First-principles data

Compound; Space group; System; Method; Remark; Result; expt.
GeSn2N4; No. 11; -; MACE-MPA-0 (machine-learned potential); -; incompressibility 139 GPa; -
cadmium bismuth oxide Cd3BiO8; No. 166; -; DFT (PBE); -; average volume per atom 18.0 Å³/atom; -
intermetallic Fe15Co; No. 221; +2% [001] uniaxial strain; MEAM (force field); -; "strain energy E_s 1.722 meV/atom; longitudinal stress in uniaxial tension (+) or compression (−) 2.287 GPa"; -
AuAg2In; P3m1; -; PET-OMat-S (machine-learned potential); -; "shear modulus (VRH average) 14.05 GPa; E_VRH 39.43 GPa; elastic modulus C11 70.03 GPa; elastic modulus C12 56.49 GPa; elastic modulus C13 73.18 GPa; elastic modulus C33 126.7 GPa"; -
Sc2GaN3; P-3m1; -1.5% biaxial strain in the (0001) plane; DFT (PBE); -; "strain energy E_s 7.832 meV/atom; average in-plane stress (tensile positive) -7.585 GPa"; -
intermetallic Fe2Co3Ni3; No. 99; -; DFT (r2SCAN); -; total magnetic moment per atom 1.62 μ_B/atom; -
lithium tantalum niobium oxide Li2TaNbO6; No. 148; -; DFT (r2SCAN); -; reciprocal of the direction-averaged inverse hole effective mass 1.793 m₀; -
monoclinic HfO2; -; biaxially strained by -2.25% in the (001) plane; MACE-MPA-0 (machine-learned potential); -; average volume per atom 11.5 Å³/atom; unstrained HfO2 (P21/c): volume = 11.53 Å³/atom (diffraction)
NiBrI; R3m; -2% biaxial strain in the (0001) plane; DFT (LDA); -; total magnetic moment per atom 0.00 μ_B/atom; -
tetragonal BaTiO3; No. 99; biaxially strained by -0.8% in the (110) plane; DFT (PBE); -; calculated direct band gap 2.333 eV; unstrained BaTiO3 (tetragonal, P4mm): smallest direct gap = 3.13 eV (single crystal, 298 K, from k^2 extrapolation, optical absorption edge)
stishovite-type BeF2; -; -; DFT (PBE); -; "average ε_∞ 2.313; long-wavelength index of refraction (isotropic average) 1.521; Δn (n_e − n_o) 0.017"; BeF2 (phase not stated): refractive index = 1.328 (at 589 nm)
B1 NaH; -; -; PBE+D3; without LO-TO splitting; highest optical phonon frequency at Γ 546 cm^-1; highest zone-centre phonon = 500.3 cm⁻¹ (powder, zone-centre TO phonon)
diamond-cubic Ge; Fd-3m; -; Tersoff (force field); without LO-TO splitting; highest optical phonon frequency at Γ 330 cm^-1; highest zone-centre phonon = 300.6 cm⁻¹ (diamond, Raman)
thallium selenide TlSe; No. 194; biaxially strained by +1% in the (0001) plane; rSCAN; -; average volume per atom 33.5 Å³/atom; unstrained TlSe (I4/mcm): volume = 28.02 Å³/atom (diffraction)
gold indium antimonide AuIn8Sb; No. 21; -; DFT (PBE); -; electronic DOS in a window of about ±0.2 eV centered on the Fermi energy 0.479 states/eV per atom; -
intermetallic CuZr; No. 221; -; DFT (PBEsol); -; "electronic DOS in a window of about ±0.2 eV centered on the Fermi energy 1.351 states/eV per atom; average Fermi velocity 3.065 10⁵ m/s; maximum local spin moment 0.000 Bohr magnetons"; -
intermetallic V3Mo; No. 225; -; DFT (r2SCAN); without LO-TO splitting; highest optical phonon frequency at Γ 288 cm^-1; -
intermetallic FeCoNiAl; No. 99; -; DFT (PBE); -; "electronic DOS in a window of about ±0.2 eV centered on the Fermi energy 0.848 states/eV per atom; average Fermi velocity 2.464 10⁵ m/s; spin polarization near the Fermi level -57.13 %; maximum local spin moment 2.755 Bohr magnetons"; -
zirconium titanium silicide ZrTi3Si8; No. 8; -; RPBE; doubtful: it includes the strain energy of another functional's geometry; formation enthalpy -0.51 eV/atom; -
hafnium titanium carbide Hf2TiC3; No. 10; biaxially strained by -3.6% in the (001) plane; DFT (PBE); doubtful: it includes the strain energy of another functional's geometry; strain energy E_s 88.65 meV/atom; -
YAlBN3; P3m1; -; DFT (r2SCAN); -; "lowest ω_opt(Γ) (< 0 if imaginary) -241.5 cm^-1; average ε_∞ 6.272"; -
Pd2MnNiO4; C2/m; -; hybrid DFT (HSE06); -; maximum local spin moment 2.844 Bohr magnetons; -
CaCl2-type CaBr2; No. 58; biaxially strained by +1.2% in the (100) plane; MACE-MPA-0 (machine-learned potential); -; lowest ω_opt(Γ) (< 0 if imaginary) 17.75 cm^-1; -
CdZnSeS; No. 24; -; Stillinger-Weber (force field); -; average volume per atom 23.7 Å³/atom; -
tungsten molybdenum selenide WMoSe4; No. 187; -; rev-vdW-DF2; -; "theoretical density 8.020 g cm⁻³; average nearest-neighbor distance 2.543 Å; lattice parameter along the a axis 3.302 Å; lattice parameter c 13.06 Å; Se-site bond length averaged over the 3 nearest neighbours 2.543 Å"; -
ScAlO3; I4/mcm; at 3 GPa; DFT (PBEsol); -; "lattice parameter along the a axis 5.077 Å; lattice parameter c 7.145 Å; theoretical density 4.326 g cm⁻³; average nearest-neighbor distance 1.901 Å; shortest bond length from Al to its first coordination sphere 1.786 Å; largest Al–ligand distance in the first coordination shell 1.879 Å"; ScAlO3 (perovskite, Pnma) at ambient pressure: density = 4.28 g/cm³
hafnium tungsten oxide HfWO5; No. 31; +1% biaxial strain parallel to (010), zero out-of-plane strain; PET-OMat-S (machine-learned potential); -; "strain energy E_s 3.709 meV/atom; average in-plane stress (tensile positive) 3.931 GPa"; -
ZnSiN2; R3m; -; PBEsol+D3(BJ); -; m_e* 0.22 m₀; -
SrMgS2; R-3m; +1% uniaxial strain along [11-20]; LAK; -; "strain energy E_s 0.476 meV/atom; longitudinal stress in uniaxial tension (+) or compression (−) 0.749 GPa"; -
Pd2GeAl; No. 21; at the lattice parameters of Pd2GeSi; LAK; -; "electronic DOS in a window of about ±0.2 eV centered on the Fermi energy 0.433 states/eV per atom; average Fermi velocity 6.117 10⁵ m/s"; -
CaPbAl4Se8; P422; -; PET-MAD-S 1.6 (machine-learned potential); -; lowest ω_opt(Γ) (< 0 if imaginary) 28.25 cm^-1; -
SnSi2O6; No. 5; -; PET-MAD-S 1.6 (machine-learned potential); -; average volume per atom 14.3 Å³/atom; -